Simulation summary

- hexagonal ZnNb2C [#194], biaxially strained by +2% in the (10-10) plane: WC density of states within about 0.2 eV of the Fermi level 0.375 states/eV per atom, energy relative to the unstrained cell 10.80 meV/atom, mean in-plane stress, positive in tension 5.815 GPa
- sinoite (Si2N2O), biaxially strained by -0.8% in the (100) plane: PET-MAD-S 1.6 (machine-learned potential) energy relative to the unstrained cell 1.356 meV/atom, mean in-plane stress, positive in tension -2.261 GPa
- L10 FeNi: EAM (force field) lowest optical phonon at the zone centre (negative if imaginary) 376.3 cm⁻¹
- rhombohedral AlHf2C [#160]: PBEsol (remark: without LO-TO splitting) top optical phonon 616 cm⁻¹
- LiY2AuO2Te2 [P-4m2]: LDA volume 18.6 Å³ per atom
- rhombohedral Be2KBO3F2 [#155], biaxially strained by -1.5% in the (10-10) plane: rMS-RPBEl volume 12.7 Å³ per atom [expt.: unstrained Be2KBO3F2 (R32): volume 11.78 Å³/atom (diffraction)]
- orthorhombic CdSrBaAs2 [#36], biaxially strained by -3% in the (001) plane: r²SCAN volume 29.8 Å³ per atom
- La2O2Te [I4/mmm]: PET-OMAD-S (machine-learned potential) volume 21.2 Å³ per atom [expt.: volume 22.13 Å³/atom (diffraction)]